When monoclinic Nb6C5 (C2/m) is calculated with GGA-PBEsol, the volume is 11.9 A^3/atom. Measurements on Nb6C5 (C2/m) find a volume of 12.00 Å³/atom (diffraction). When cubic AuGa3 (#223) (under an applied pressure of 10 GPa) is calculated with vdW-DF-cx, the volume is 16.4 A^3/atom. We ran MACE-MPA-0 (machine-learned potential) on Sc2BiAlO6 (R3) and found that its volume is 12.3 A^3/atom. When Mg2AsI (R3m) (at 2 GPa) is calculated with GGA-PBE, the volume is 30.2 A^3/atom.